ordered In1.5Ga0.5O3 in No. 146, P_O defect (site 1 of 2), P doping level: 8.33% | DFT-PBE | net spin moment of the cell: 1 μB | largest spin moment on one atom: 0.441 μB
AlMoSi in No. 153, Zn_Al defect, 1 out of 9 | PET-OMat-S (machine-learned potential) | substitution energy: 1.10 eV
ordered Al0.25Ga0.75N(010) surface in No. 8, t_film = 6.3 Å | HSEsol | theoretical smallest direct gap: 3.324 eV [observed: Al0.25Ga0.75N (alloy, P63mc): band gap = 3.95 eV (film, 106 nm, 300 K, spectroscopic ellipsometry)]
ordered Pt2Ge0.5Si0.5(010) surface in No. 12, t_film = 8.0 Å | DFT-PBE | density of states within about 0.2 eV of the Fermi level: 0.522 states/eV per atom
SnTiS4(110) surface in No. 74, t_film = 5.0 Å | hybrid DFT (HSE06) | theoretical band gap: 1.60 eV
In6PN5(10-10) surface in No. 157, t_film = 10.9 Å | hybrid DFT (HSE06) | theoretical smallest direct gap: 1.185 eV
Au5CoSn6 in P-3m1, neutral Co interstitial, 36-atom cell | DFT-PBEsol | largest shift of a host atom: 0.142 Å
PbBi2La in No. 123 | DFT-PBEsol | theoretical band gap: 0.00 eV